Calculated properties

| formula | symmetry | system | observed | method | remark | result |
|---|---|---|---|---|---|---|
| YCo3B2 | P6/mmm | - | Debye temperature = 573 K (calorimetric, specific heat) | vdW-DF3-opt2 | - | longitudinal elastic wave velocity 7.22 km/s; transverse sound velocity 4.15 km/s; θD 622 K |
| spinel nickel(II) chromite | Fd-3m | - | optical gap = 1.8 eV (spinel, ceramic, 298 K, UV-Vis absorption) | HSE06 | - | calculated band gap 3.57 eV |
| MoI2 | Cmce | - | - | B3LYP | it relaxed far from the starting structure | calculated band gap 2.85 eV |
| metallic silver (Ag) | - | - | C44 = 46.1 GPa (A1, single crystal, 298 K, adiabatic) | r²SCANh | - | elastic tensor component C33 119 GPa; elastic tensor component C44 44.4 GPa; elastic tensor component C66 44.4 GPa |
| Ga2Sn2S5 (gallium tin sulfide) | Pna21 | at the r2SCAN geometry | - | an optimally tuned hybrid with spin-orbit coupling | - | calculated minimum vertical gap between the valence and conduction bands 2.61 eV |
| mixed-valence perovskite AuCsBr3 | - | - | a = 7.787 Å (tetragonal distorted perovskite, single crystal, 298 K, single-crystal X-ray diffraction) | PBE | - | a 7.937 Å; unit-cell edge length c 11.794 Å |
| Ga4SnSe7 | Pc | - | - | OFR2 | - | formation energy -0.60 eV/atom |
| cubic perovskite thallium manganese trichloride | - | - | TlMnCl3 (phase not stated): ordered moment = 4.7 μB (for Mn, 77 K) | PBE+D3 | D3 may have made this false | local spin moment on Mn 4.26 μ_B |
| Rb3Sb2Br9 | P-3m1 | - | optical gap = 2.48 eV | HSE06 | - | calculated band gap 2.49 eV |
| YBCO-124 (Ba2YCu4O8) | - | - | - | r²SCAN | - | cohesive energy 5.00 eV/atom |
| NiPS3 | C2/m | on the r2SCAN+rVV10 structure | optical gap = 1.8 eV (roughly, the onset of absorption above weak d–d peaks, between 10 and 400 K, by spectroscopic ellipsometry, on a single crystal) | r²SCAN+DMFT at 600 K, paramagnetic | - | calculated band gap 2.70 eV |
| sperrylite (platinum diarsenide) | - | - | volume = 17.70 Å³/atom (diffraction) | HSEsol | - | volume 17.4 Å³ per atom |
| zinc monoselenide (ZnSe) | - | - | static permittivity = 9.2 (300 K) | PBE+D3 | - | total (electronic + ionic) dielectric constant 10.2 |
| L21 SnTiRu2 | - | - | - | r²SCAN+rVV10 | - | formation energy -0.67 eV/atom |
| SmCrO3 | Pnma | - | - | BLYP | in its own antiferromagnetic order; 4f moments left out | magnetic moment 0.00 μB per atom |
| delta-caesium lead triiodide | - | at the r2SCAN+rVV10 geometry | - | mTASK | - | calculated minimum vertical gap between the valence and conduction bands 4.14 eV |
| cadmium(II) telluride (CdTe) | - | - | volume = 34.01 Å³/atom (diffraction) | r²SCAN | - | volume 35.2 Å³ per atom |
| brownmillerite dicalcium ferrite | - | - | volume = 12.46 Å³/atom (300 K, diffraction) | HSE06+D3 | - | volume 12.1 Å³ per atom |
| intermetallic ZrIrSn | P-62c | - | a = 7.321, c = 7.322 Å (single crystal, single-crystal X-ray diffraction) | RPBE | - | a 7.432 Å; unit-cell edge length c 7.455 Å |
| Cs2AgF4 (cesium silver fluoride) | Cmce | - | saturation moment per atom = 0.1286 μB (saturation magnetization) | LDA | - | magnetic moment 0.00 μB per atom |
| Ruddlesden-Popper distrontium titanate | - | - | electronic permittivity = 4.5 (powder, infrared reflectivity fit) | r²SCAN | - | high-frequency dielectric constant 4.54 |
| intermetallic Sc5Pb3 | P63/mcm | - | - | PBE+D3 | - | magnetic moment 0.00 μB per atom |
| rock-salt vanadium(III) nitride | Fm-3m | - | volume = 8.79 Å³/atom (diffraction) | PBE+U | - | volume 9.5 Å³ per atom |
| GaTb4SbS9 | Aea2 | - | - | RPBE | - | formation energy -1.48 eV/atom |
| CdCl2-type nickelous chloride | - | - | - | HSE06+D3 | D3 may have made this false; of the electrons alone, at long wavelengths | refraction index 1.90; double refraction 0.225 |
| neodymium aluminum oxide (NdAlO3) | R-3c | - | - | BLYP | of the electrons alone, at long wavelengths | refraction index 2.10; double refraction 0.0304 |
| hcp rhenium | - | - | volume = 14.71 Å³/atom (diffraction) | PBE+D3 | - | volume 14.7 Å³ per atom |
| titanium trisulphide (TiS3) | P21/m | - | volume = 18.12 Å³/atom (293 K, diffraction) | RPBE | - | volume 23.6 Å³ per atom |
| gadolinium monosilicide (GdSi) | Pnma | - | - | PBE+D3 | - | local spin moment on Gd 7.04 μ_B |
| RuO2 | P42/mnm | - | volume = 10.45 Å³/atom (diffraction) | PBEsol | - | volume 10.3 Å³ per atom |
| caesium tin iodide (CsSnI3) | Pnma | - | - | r²SCAN | it relaxed far from the starting structure | formation energy -1.07 eV/atom |
| malayaite (SnCaSiO5) | - | r2SCAN-D4 optimized structure | - | r²SCAN | - | high-frequency dielectric constant 3.21 |